Computed values

wurtzite aluminum nitride [P6_3mc] by RPBE => volume 10.8 Å³/atom; vs measured: volume = 10.43 Å³/atom (diffraction)
monoclinic BiSb3Se2Te4 [Cm], under uniaxial strain of +1.5% in the [010] direction by HSE06@PBE (remark: doubtful: the step to a band edge, which was taken from another method's bands, may not hold here) => calculated band gap 0.00 eV
Ruddlesden–Popper Sr3V2O7 [I4/mmm], uniaxial ε_[001] = +2%, ε⊥ = 0 by PBEsol => density of states within about 0.4 eV of the Fermi level 0.308 states/eV per atom, energy relative to the unstrained cell 3.523 meV/atom, uniaxial stress, positive in tension 4.981 GPa
rhombohedral ordered Mg0.5Cd0.5S [R3m], +2% (0001) biaxial strain by r²SCAN (remark: without LO-TO splitting) => top optical phonon 334 cm-1
PI3 [R-3], -0.5% uniaxial strain along [1-100] by MACE-MPA-0+D3(BJ) (machine-learned potential) (remark: doubtful: it relaxed to a cell whose proportions differ from the given one's by over 8%) => volume 33.0 Å³/atom
Ba3Ti2SnO9 [Cmm2], +1.2% uniaxial strain along [010] by r²SCAN => longest distance from O to its first shell of neighbours 2.086 Å, mean transverse strain -0.323 %
TbAs [I4/mmm] by PBE => calculated band gap 0.00 eV
monoclinic Ge6SSe3Te2 [Pm] by HSE06@PBE => calculated smallest direct gap 0.500 eV
rhombohedral Fe5CuSe6 [R-3], +0.5% (0001) biaxial strain by PBE => net moment 0.87 μB/atom
cubic ordered Zn0.25Cd0.75O [P-43m] by r²SCAN => calculated band gap 0.18 eV; vs measured: Zn0.25Cd0.75O (alloy, Fm-3m): optical gap = 2.8 eV
RuCoPd2Si8 [P4mm], +3% biaxial strain in the (001) plane by PBEsol => lattice constant a 3.962 Å, lattice constant c 11.33 Å, density 5.579 g/cm³, mean distance to the nearest neighbour 2.398 Å, shortest distance from Si to its first shell of neighbours 2.310 Å, longest distance from Si to its first shell of neighbours 2.811 Å
cubic titanium dioxide [Fd-3m], uniaxial ε_[001] = -2.4%, ε⊥ = 0 by PBE (remark: without LO-TO splitting) => top optical phonon 1005 cm-1; vs measured: unstrained TiO2 (rutile, P42/mnm): highest zone-centre phonon = 826 cm⁻¹ (B2g, highest Raman-active mode)